First-principles data

Within DFT (r2SCAN), orthorhombic CaB3C2N (Amm2) is found to have a m_e* of 0.57 m_e.

cubic Cs2KYCl6 (Fm-3m) was studied in r2SCAN+rVV10, where its magnetic moment equals 0.00 μB/atom.

Within DFT (PBEsol), hexagonal Ra2ZnSi (P6_3/mmc) is found to have a magnetic moment of 0.00 μB/atom.

wurtzite-stannite Cu2HgGeS4 (Pmn21) was studied in DFT (r2SCAN), where its ρ equals 5.51 g/cc, its energy relative to competing phases equals 1 meV atom⁻¹ and its cohesive energy of the solid equals 3.37 eV per atom. As measured, Cu2HgGeS4 (Pmn21) has a density of 5.526 g/cm³ (wurtz-stannite, 300 K, X-ray).

tetragonal GaHF2 (I4mm) was studied in HSE06+D3, where its volume equals 14.3 A^3/atom.

Within r2SCAN, of the electrons alone, orthorhombic NaTlAg2Cl4 (Pmmm) is found to have an optical index n of 1.978 and a birefringence Δn of 0.066.

Within DFT (r2SCAN), tetragonal CaSiN2 (P4_12_12) is found to have a heat of formation of -1.42 eV per atom.

Within r2SCAN+rVV10, orthorhombic InTa2S4 (Pmm2) is found to have a heat of formation of -1.09 eV per atom.

Within DFT (r2SCAN), trigonal Cs2Na2HgSe2 (P3m1) is found to have a volume of 40.5 A^3/atom.

Within DFT (PBEsol), tetragonal KNiP3 (I-4m2) is found to have a heat of formation of -0.18 eV per atom.

Within r2SCAN+rVV10, tetragonal ZrHg2 (I4/mmm) is found to have a magnetic moment of 0.00 μB/atom.

Within r2SCAN+D4, BiRhS (Pca21) is found to have a heat of formation of -0.49 eV per atom.

trigonal Ag8O3 (P-3m1) was studied in HSE06 with spin-orbit coupling, where its energy gap E_g from HSE06 with spin-orbit interaction equals 0.00 eV and its topological gap (HSE06) equals 0.00 eV.

Within DFT (r2SCAN), cubic Hf4C3N (Pm-3m) is found to have a ρ of 12.93 g/cc, a cohesive energy of the solid of 7.98 eV per atom and a DOS at the Fermi level of 0.16 per eV per atom.

LiCaSb (Pnma) was studied in HSE06+D3, where its volume equals 22.6 A^3/atom.

Within DFT (r2SCAN), tetragonal Ag2O (I4_1/amd) is found to have a magnetic moment of 0.00 μB/atom.

Within DFT (r2SCAN), Ga3Si5P2 (R3m) is found to have a magnetic moment of 0.00 μB/atom.

Within DFT (r2SCAN), NaNbN2 (Cm) is found to have a theoretical bandgap energy of 1.70 eV.

trigonal Ni2ZnGe2 (P-3m1) was studied in DFT (r2SCAN), where its heat of formation equals -0.20 eV per atom.

Within hybrid DFT (HSE06), orthorhombic SnI2 (Pmmn) is found to have a theoretical direct gap E_g^dir of 1.97 eV. Measurements on SnI2 (layered 2H-PbI2 type (1T) monolayer, P-3m1) find a band gap of 2.94 eV (monolayer, film, scanning tunnelling spectroscopy).

CaC2-type LuC2 (I4/mmm) was studied in r2SCANh, where its magnetic moment equals 0.00 μB/atom.

Within r2SCAN+rVV10, Cs2AuScI6 (P4/mmm) is found to have a heat of formation of -1.25 eV per atom.

Within DFT (PBEsol), Sc2OsAg2 (I4/mmm) is found to have a ρ of 9.55 g/cc and a DOS at the Fermi level of 0.50 per eV per atom.

Within r2SCAN+rVV10 with independent particles and HSE06's gap, where absorption reaches 1 per μm, In2ZrCl6 (Fm-3m) (gap: HSE06, wavelength: 589, thickness: 500) (remark: by direct transitions alone, 0.50 eV above the indirect gap) is found to have a threshold energy hν for an absorption coefficient of 1 per micron of 4.17 eV.